Computed values

MnRhCl6 in C2, spin-parallel state
functional: LDA
maximum spin magnetic moment on a single atom: 3.655 μB

Cu3As2O8 in P-1, uniaxially strained by -2.25% along [100]
functional: r²SCAN+rVV10
remark: not the ground state
maximum spin magnetic moment on a single atom: 0.721 μB

Ti2Cr2CN3 in Cmm2, uniaxially strained by +0.5% along [001]
functional: HSE06
maximum spin magnetic moment on a single atom: 2.690 μB

PuCl3, sheet
functional: LDA+U+SOC
maximum spin magnetic moment on a single atom: 4.698 μB
maximum magnitude of the site-projected orbital moment: 1.728 μB

BiCrBr6 in C2
functional: optB88-vdW+U
maximum spin magnetic moment on a single atom: 3.105 μB

KNaMnH6 in P42/mmc
functional: DSH
maximum spin magnetic moment on a single atom: 3.721 μB

TlNiAlF6 in P312, +3.6% biaxial strain in the (0001) plane, other dimensions held
functional: r2SCAN
maximum spin magnetic moment on a single atom: 1.770 μB
E_strain: 14.77 meV per atom
mean in-plane normal stress in the tension-positive convention: 4.620 GPa

PuBr3, two-dimensional (2D) nanosheet
functional: LDA+U+SOC
maximum spin magnetic moment on a single atom: 4.716 μB
maximum magnitude of the site-projected orbital moment: 1.725 μB

MnSbS2Br in C2/m, -3% biaxial strain parallel to (001)
functional: r2SCAN
maximum spin magnetic moment on a single atom: 4.473 μB
E_strain: 12.69 meV per atom
mean in-plane normal stress in the tension-positive convention: -2.956 GPa

RbFeCl3 in Pm-3m, uniaxially strained by +0.75% along [001]
functional: PBEsol
maximum spin magnetic moment on a single atom: 3.223 μB
E_strain: 0.082 meV per atom
uniaxial stress (tension positive): 0.373 GPa
measured: unstrained RbFeCl3 (P63/mmc): ordered moment 2 μB (for Fe, 1.6 K, neutron powder diffraction)

β-O in R-3m
functional: DD-RSH-CAM
maximum spin magnetic moment on a single atom: 0.722 μB

OsHBr2Cl4 in C2/m, -1% biaxial strain parallel to (100)
functional: r²SCAN+D3(BJ)
maximum spin magnetic moment on a single atom: 1.997 μB
E_strain: 0.696 meV per atom
mean in-plane normal stress in the tension-positive convention: -0.346 GPa

ordered MoBr3.5Cl0.5 in Cm
functional: TASK
maximum spin magnetic moment on a single atom: 0.977 μB

CoGa2S4 in I-4, spins parallel
functional: r2SCAN
maximum spin magnetic moment on a single atom: 2.413 μB

V2AgO6 in P-1, under 8 GPa pressure
functional: r2SCAN
maximum spin magnetic moment on a single atom: 0.080 μB

Mn3NbZn8 in P3m1, at 10 GPa
functional: vdW-DF2
remark: doubtful: the result may owe much to the strain of another method's geometry
maximum spin magnetic moment on a single atom: 3.123 μB

Rb3MnO4 in I-42m, at 1 GPa
functional: r2SCAN
maximum spin magnetic moment on a single atom: 1.694 μB

Mn3Pb3Se5Te in P3m1
functional: HSE06
maximum spin magnetic moment on a single atom: 4.560 μB

Cr2Te2BrI in Pmm2, spins alternating (110) planes
functional: HSE03
maximum spin magnetic moment on a single atom: 3.297 μB

Zr2Ti2CrN5 in Cm, spin-parallel state
functional: r²SCAN-L
maximum spin magnetic moment on a single atom: 2.318 μB

NpCuTe2 in P21/c
functional: HSE06
maximum spin magnetic moment on a single atom: 3.793 μB

CuTiO3 in P-1
functional: mTASK
maximum spin magnetic moment on a single atom: 0.663 μB

Lu3FeO6 in Cmc21
functional: LC-ωPBE
maximum spin magnetic moment on a single atom: 4.059 μB
median energy of optical transitions: 17.22 eV

NaBaVF6 in P312
functional: LDA
maximum spin magnetic moment on a single atom: 1.712 μB
G_Hill: 15.71 GPa
isotropic Young's modulus in the Voigt–Reuss–Hill (VRH) scheme: 43.53 GPa
C11: 81.08 GPa
C12: 62.23 GPa
C13: 53.81 GPa

NiTa2Cl12 in P-1
functional: rVV10
maximum spin magnetic moment on a single atom: 1.473 μB

wurtz-stannite Cu2FeSiS4, spiral order, spins rotating in 90° steps
functional: HSE06
maximum spin magnetic moment on a single atom: 3.443 μB
measured: Cu2FeSiS4 (Pmn21): ordered moment 2.9 μB (for Fe, give or take 0.1, at 2 K, by neutron diffraction, on a powder)

ReF6 in R-3, at 2 GPa
functional: HSE06+D3(BJ)
maximum spin magnetic moment on a single atom: 0.532 μB

AlVO3 in C2/m, spin-parallel state
functional: HSE06
maximum spin magnetic moment on a single atom: 1.855 μB

CoOF in P41212, spin-parallel state
functional: LDA
maximum spin magnetic moment on a single atom: 0.762 μB
near-Fermi-level density of states (DOS, window half-width ≈ 0.4 eV): 0.831 states/eV per atom
spin polarisation of the electronic states near the Fermi level: 10.09 %

TiAlO3 in R3m
functional: r2SCAN
maximum spin magnetic moment on a single atom: 0.891 μB
median energy of optical transitions: 4.854 eV

Ca2MnI6 in P-31m, at 1 GPa
functional: r²SCAN+rVV10
maximum spin magnetic moment on a single atom: 4.475 μB

Mn21B6As2 in Fm-3m
functional: PBE
maximum spin magnetic moment on a single atom: 2.400 μB